Simulation summary

| crystal | symmetry | system | experiment | theory | remark | result |
|---|---|---|---|---|---|---|
| BaSr5Ni2O8 | C2 | - | - | SOGGA | - | largest local spin magnetic moment μ_spin 1.252 μB; enthalpy of mixing ΔH_mix from the R3̄c end members Ba₃NiO₄ and Sr₃NiO₄ 8.850 meV atom⁻¹ |
| triclinic CrBr₂Cl | P1 | - | - | GAM | - | largest local spin magnetic moment μ_spin 3.194 μB |
| triclinic CuMg₂As₂O₈ | P1̄ | - | - | PBEsol+SOC | - | largest local spin magnetic moment μ_spin 0.607 μB; magnitude of the largest atomic orbital magnetic moment 0.095 μB |
| MnTe | Cmc21 | +0.8% uniaxial strain along [100] | unstrained MnTe (P63/mmc): ordered moment = 4.35 μB (single crystal, for Mn, single-crystal neutron diffraction at 90 K) | DFT-LDA | - | largest local spin magnetic moment μ_spin 4.476 μB |
| orthorhombic Sc₃VO₄Br₄ | Fmm2 | under an applied pressure of 6 GPa | - | LDA (VWN) | - | largest local spin magnetic moment μ_spin 1.601 μB |
| CaOsRuO6 | P312 | on the lattice of SrOsRuO6 | - | TASK | doubtful | largest local spin magnetic moment μ_spin 2.019 μB |
| tetragonal Cu₂CoI₄ | I4̄2m | - | - | DFT-LDA | - | largest local spin magnetic moment μ_spin 2.151 μB |
| rhombohedral CaNi₄O₈ | R3̄m | -1.5% uniaxial strain parallel to [0001] | - | HSE | - | largest local spin magnetic moment μ_spin 1.733 μB; strain energy per atom 1.116 meV atom⁻¹; applied uniaxial stress (σ > 0 for tension) -2.013 GPa |